DFT results

* CeAcF6 (P21/m): r2SCAN+rVV10 calculated VBM–CBM gap 1.02 eV
* (C4H6O4)(Br2) (P-1, triclinic): r2SCAN+D4 calculated VBM–CBM gap 2.60 eV
* lithium hexafluorophosphate (LiPF6) (R-3, rhombohedral): GGA-PBE calculated VBM–CBM gap 7.58 eV
* U11C4S4 (C2/m): r²SCAN calculated VBM–CBM gap 0.00 eV
* HfONH (Pnma, orthorhombic): DD-RSH-CAM with spin-orbit coupling calculated VBM–CBM gap 5.11 eV
* lithium lanthanum chromium nitride Li3LaCrN3 (P-31m, trigonal): r²SCAN calculated VBM–CBM gap 0.62 eV
* thallium indium gallium telluride Tl2InGaTe4 (I-42m, tetragonal): r²SCAN calculated VBM–CBM gap 0.90 eV; vs measured: Tl2InGaTe4 (alloy, I4/mcm): band gap 0.85 eV (thermal gap from resistivity and Hall carrier density)
* manganese iron cobalt arsenide Mn3FeCo2As3 (Amm2, orthorhombic): r²SCAN calculated VBM–CBM gap 0.00 eV
* geikielite (magnesium titanate) (R-3, rhombohedral): r2SCANh calculated VBM–CBM gap 5.02 eV; vs measured: band gap 3.7 eV (geikielite)
* praseodymium copper selenide PrCuSe2 (P21/c, monoclinic): r2SCANh (remark: 4f levels left out) calculated VBM–CBM gap 1.66 eV
* thallium palladium fluoride TlPdF3 (Pm-3m, cubic): HSE calculated VBM–CBM gap 3.47 eV
* CsAu (Pm-3m), start: r²SCAN: GW (G0W0@r2SCAN) calculated VBM–CBM gap 2.27 eV; vs measured: band gap 2.5 eV
* elpasolite Cs2KYF6: HSE calculated VBM–CBM gap 8.91 eV
* intermetallic Cs2Hg3In3 (P-6m2, hexagonal): r²SCAN calculated VBM–CBM gap 0.00 eV
* Al2Si3O8(OH)2 (P1, triclinic): HSE calculated VBM–CBM gap 7.33 eV
* VB4N4 (P63/mmc, hexagonal): r²SCAN calculated VBM–CBM gap 0.00 eV